Calculated properties

MoRuSi (I4mm)
functional: r2SCAN+D3(BJ)-ATM
volume: 13.4 Å³/atom

Cu2Zn4AlSi (P-6m2)
functional: DFT (PBEsol)
volume: 14.1 Å³/atom

AlIr2Si (Fm-3m)
functional: r2SCAN+rVV10
volume: 13.2 Å³/atom

CuLi3 (Pmm2)
functional: r2SCAN meta-GGA
remark: doubtful: two programs disagree under PBEsol
volume: 14.9 Å³/atom

GaS5SrTa (C2/c)
functional: DFT (PBEsol)
volume: 22.7 Å³/atom

ordered HgS0.5Te0.5 (P3m1)
functional: r2SCAN meta-GGA
volume: 30.6 Å³/atom

Nb2InB2 (Cmmm)
functional: DFT (PBEsol)
volume: 13.5 Å³/atom

CdZn3Se2Te2 (R3m), +0.75% uniaxial strain along [11-20]
functional: PET-OMat-S (machine-learned potential)
volume: 28.3 Å³/atom

Ir2MgTi (Fm-3m)
functional: LAK
volume: 14.8 Å³/atom

AsSe2Tl (R3m)
functional: MACE-MPA-0 (machine-learned potential)
volume: 26.8 Å³/atom
lab value: AsSe2Tl (P21/c): volume = 27.29 Å³/atom (293 K, diffraction)

Au4Cr (I4/m)
functional: HISS
remark: not the ground state
volume: 17.4 Å³/atom

KNaSe (P4/nmm)
functional: r2SCAN meta-GGA
volume: 28.8 Å³/atom
lab value: KNaSe (Pnma): volume = 28.00 Å³/atom (diffraction)

Mg2ScZrAu2Ag2 (P-4m2)
functional: PET-OMat-S (machine-learned potential)
volume: 19.0 Å³/atom

IrSi2 (Fm-3m)
functional: r2SCAN meta-GGA
volume: 15.2 Å³/atom

ordered Cs0.5Na0.5MgP (P4mm)
functional: PBEsol+D3(BJ)
volume: 24.7 Å³/atom

Cd2Te3Zn (P3m1)
functional: HSE06 hybrid DFT
volume: 33.2 Å³/atom

GeIn4Sb2Te (I-42m)
functional: CAM-B3LYP
volume: 33.8 Å³/atom

C2STa3 (P63/mmc)
functional: MS1
volume: 12.4 Å³/atom

ordered InP0.25As0.25Sb0.5 (Pmm2), under biaxial strain of +0.5% in the (001) plane
functional: PET-OMat-S+D3(BJ) (machine-learned potential)
volume: 31.0 Å³/atom

TaF4 (I4/mmm)
functional: r2SCAN+D3(BJ)
volume: 13.0 Å³/atom

wurtzite CdSe
functional: DFT-LDA
volume: 27.6 Å³/atom
lab value: volume = 28.05 Å³/atom (diffraction)

AgK2Rb3Sb2 (R-3m)
functional: mBEEF
volume: 40.2 Å³/atom

KNaO4Zn3 (Cm)
functional: MACE-MPA-0 (machine-learned potential)
volume: 14.2 Å³/atom

rock-salt SnSe (Fm-3m)
functional: r2SCAN meta-GGA
volume: 27.1 Å³/atom
lab value: volume = 27.27 Å³/atom (diffraction)

ordered SrMg0.5Zn0.5 (P4mm)
functional: DFT (PBEsol)
volume: 32.4 Å³/atom

CuIn (P6/mmm)
functional: optB86b-vdW
volume: 18.6 Å³/atom

BiGeTe3 (R-3)
functional: optB88-vdW
volume: 34.5 Å³/atom

ordered Sn0.5Ge0.25Si0.25 (P-4m2), under biaxial strain of -0.5% in the (001) plane
functional: GFN1-xTB (tight binding)
volume: 27.8 Å³/atom

BGaP2 (P-4m2), under biaxial strain of -1.2% in the (110) plane
functional: DFT (PBEsol)
volume: 15.2 Å³/atom

CoLaSi3 (I4mm)
functional: DFT-LDA
volume: 16.2 Å³/atom

ordered Zr2Si0.5Ge0.5 (I422)
functional: HSE06 hybrid DFT
volume: 19.6 Å³/atom

AlInMn (P42/mmc)
functional: AM05
remark: not the ground state
volume: 17.9 Å³/atom